Computed values

SnO (stannous oxide) (Pmn2₁, #31), two-dimensional crystal, 2-layer stack; optB88-vdW; theoretical band gap 2.2 eV [lab value: SnO (P4/nmm): optical gap 4.2 eV (nanostructure, 1 layer, electron energy-loss onset)]
Cu₃In₂AlO₆ (C2/m, #12), (100) surface, d_slab = 7.0 Å; PBEsol; average nearest-neighbor distance 1.846 Å; z_max − z_min of the slab's atomic positions 6.396 Å; shortest interatomic contact 1.786 Å
RbMgBO₃ (P6₃/mmc, #194); PBEsol; theoretical largest eigenvalue gap in the neighborhood of the Fermi level 4.110 eV; theoretical energy of the lowest unoccupied state relative to the highest occupied state 4.110 eV
InSb (indium(III) antimonide), (110) slab, thickness ~9 Å, As replacing the outermost Sb atoms; PBEsol+D3(BJ); theoretical band gap 0.7 eV
shandite-type Rh₃Pb₂Se₂, Mn_Pb (6-fold site), 1-in-8 replacement; r²SCAN; length of lattice vector a 5.741 Å; lattice parameter c 14.57 Å; ⟨dNN⟩ (dopant site, 6-fold coordination) 2.929 Å; ΔV_atom/V_atom -1.508 %
Pt₃SeS₅ (R3, #146), two-dimensional crystal, 1-layer slab; PBE+D3(BJ) (remark: doubtful); electron affinity (EA) 4.6 eV
Cd₂ZrO₄ (Fd3̄m, #227), V_Zr⁰, 28-atom host supercell; PBE; total magnetic moment per cell 4.001 μB; maximum spin magnetic moment on a single atom 0.644 μB
KYS₂ (R3̄m, #166), (112̄0) surface, d_slab = 6.1 Å; PET-OMAD-S (machine-learned potential); E_surf 0.8 J m-2
Ga₃PAsSb (Cm, #8); PBEsol (remark: doubtful: it includes the strain energy of another functional's geometry); enthalpy of formation -0.2 eV/atom
wurtzite ZnTe (P63mc), (11-20) surface, 6.5 Å film; PBEsol; IP 5.5 eV [lab value: ZnTe (F-43m): ionisation energy 5.79 eV]
TaVRu₂ (P4/mmm, #123), (110) surface, d_slab = 10.3 Å; PBEsol; work function Φ 4.7 eV
K4ZnP2 (R-3m), (11-20) surface, 13.9 Å film; r²SCAN; IP 2.8 eV
VMoN₂ (P3̄m1, #164); LDA; density of states N(E) averaged over approximately EF ± 0.2 eV 0.483 states/eV per atom; ⟨vF⟩ 4.882 10⁵ m/s
fluorite-type barium chloride, (111) surface, d_slab = 16.7 Å; r²SCAN; E_surf 0.2 J m-2
HfSnO₄ (P2₁/m, #11), (010) surface, d_slab = 6.9 Å; PBE; IP 7.0 eV
MgZnCl4 (C2/m); GLLB-SC; CBM effective mass 0.59 mₑ